r²SCAN+D3(BJ) predicts that K2CdSnS4 (space group C2, no. 5) (remark: without LO-TO splitting) has a top zone-centre optical mode of 357 1/cm.
GGA-PBEsol predicts that KY2NbO6 (space group R3, no. 146) (remark: without LO-TO splitting) has a top zone-centre optical mode of 682 1/cm.
GGA-PBEsol predicts that LaYMo2N6 (space group Amm2, no. 38) (-1.5% isotropic strain within the (010) plane) (remark: without LO-TO splitting) has a top zone-centre optical mode of 931 1/cm.
HSE06 gives K2Li2PtO4 (space group C2/m, no. 12) (-0.5% axial strain in the [001] direction) (remark: without LO-TO splitting) a top zone-centre optical mode of 719 1/cm.
GGA-PBEsol gives Pd7In (space group I4/mmm, no. 139) (+2% axial strain in the [100] direction) (remark: without LO-TO splitting) a top zone-centre optical mode of 218 1/cm.
r²SCAN gives Sr2AsBr (space group R-3m, no. 166) (+1.2% isotropic strain within the (0001) plane) (remark: without LO-TO splitting) a top zone-centre optical mode of 155 1/cm.
PET-OMAD-S (machine-learned potential) predicts that Ti6PtAg (space group Pm-3, no. 200) (remark: without LO-TO splitting) has a top zone-centre optical mode of 283 1/cm.
PET-OMat-S (machine-learned potential) predicts that HfRh2Ga (space group I4/mmm, no. 139) (remark: without LO-TO splitting) has a top zone-centre optical mode of 185 1/cm.
GGA-PBEsol predicts that ordered Sn0.8Ge0.1Si0.1 (space group I-4, no. 82) (remark: without LO-TO splitting) has a top zone-centre optical mode of 318 1/cm.
PET-OMat-S (machine-learned potential) predicts that WPd3 (space group P6_3/mmc, no. 194) (constrained to the WRh3 lattice) (remark: without LO-TO splitting) has a top zone-centre optical mode of 239 1/cm.
r²SCAN predicts that CaBiPO6 (space group P312) (remark: without LO-TO splitting) has a top zone-centre optical mode of 718 1/cm.
r²SCAN+D3(BJ)-ATM predicts that MgBeZn2Se4 (space group P3m1) (remark: without LO-TO splitting) has a top zone-centre optical mode of 522 1/cm.
HISS+SOC gives barium metaniobate (BaNb2O6) (space group C2/m, no. 12) (-0.8% axial strain in the [001] direction) (remark: without LO-TO splitting) a top zone-centre optical mode of 903 1/cm.
PET-OMat-S (machine-learned potential) gives zinc-blende beryllium sulfide (+2% axial strain in the [001] direction) (remark: without LO-TO splitting) a top zone-centre optical mode of 550 1/cm.
HSE06 gives ordered AgIn0.5Ga0.5Se0.5Te1.5 (space group P1, no. 1) (at p = 6 GPa) (remark: doubtful: this method may have relaxed the cell to another structure than the given one; without LO-TO splitting) a top zone-centre optical mode of 262 1/cm.
SevenNet-l3i5+D3(BJ) (machine-learned potential) gives Na6OS2 (space group P-3m1, no. 164) (remark: without LO-TO splitting) a top zone-centre optical mode of 419 1/cm.
r²SCAN gives ordered ZnSe0.6S0.2Te0.2 (space group Cm, no. 8) (+2% isotropic strain within the (001) plane) (remark: without LO-TO splitting) a top zone-centre optical mode of 298 1/cm.
GGA-PBEsol gives sphalerite-type cadmium telluride (sheared by +2.25% between the [001] and [110] axes) (remark: without LO-TO splitting) a top zone-centre optical mode of 142 1/cm. In the lab, unstrained CdTe (F-43m) shows a highest zone-centre phonon of 141 cm⁻¹ (Raman scattering).
GGA-PBEsol gives Sn4PbGeSi2 (space group Cm) (-1.5% biaxial strain in the (001) plane) (remark: without LO-TO splitting) a top zone-centre optical mode of 378 1/cm.
r²SCAN predicts that ordered PbS0.25Te0.75 (space group C2/m, no. 12) (+1.5% axial strain in the [010] direction) (remark: without LO-TO splitting) has a top zone-centre optical mode of 152 1/cm.
GGA-PBEsol predicts that Rb2AgAuTe2 (space group P-6m2) (on the lattice of K2AgAuTe2) (remark: without LO-TO splitting) has a top zone-centre optical mode of 157 1/cm.
LDA predicts that ZrGe (space group Cmcm) (remark: without LO-TO splitting) has a top zone-centre optical mode of 257 1/cm.
r²SCAN+D3(BJ) gives H5NBr2 (space group Imm2, no. 44) (constrained to the H5NCl2 lattice) (remark: without LO-TO splitting) a top zone-centre optical mode of 3303 1/cm.
MACE-MPA-0 (machine-learned potential) predicts that ordered CuS0.25Se0.25Te0.5 (space group P3m1, no. 156) (+1% isotropic strain within the (10-10) plane) (remark: without LO-TO splitting) has a top zone-centre optical mode of 250 1/cm.
HISS predicts that CrZnAl2 (space group I-4m2, no. 119) (remark: doubtful: a missing or small moment may come from starting with too little spin, or none; without LO-TO splitting) has a top zone-centre optical mode of 367 1/cm.
LDA predicts that CaScNi2Ga2 (space group P-3m1, no. 164) (remark: without LO-TO splitting) has a top zone-centre optical mode of 257 1/cm.
r²SCAN predicts that HfSnO4 (space group I4_1/amd, no. 141) (remark: without LO-TO splitting) has a top zone-centre optical mode of 864 1/cm.
HSE06 predicts that CrB-type YGe (space group Cmcm, no. 63) (-1.6% isotropic strain within the (001) plane) (remark: without LO-TO splitting) has a top zone-centre optical mode of 225 1/cm.
r²SCAN+D3(BJ) predicts that Sb6S2Se2Te5 (space group C2/m) (remark: without LO-TO splitting) has a top zone-centre optical mode of 243 1/cm.
GGA-PBEsol gives CsRbLi2I4 (space group Imm2) (+1% biaxial strain in the (100) plane) (remark: without LO-TO splitting) a top zone-centre optical mode of 325 1/cm.
rev-vdW-DF2 predicts that SnZnS2 (space group R3m) (remark: without LO-TO splitting) has a top zone-centre optical mode of 340 1/cm.
PET-OMat-S (machine-learned potential) gives SrAg2S2 (space group I41/amd) (+2% uniaxial strain along [110]) (remark: without LO-TO splitting) a top zone-centre optical mode of 330 1/cm.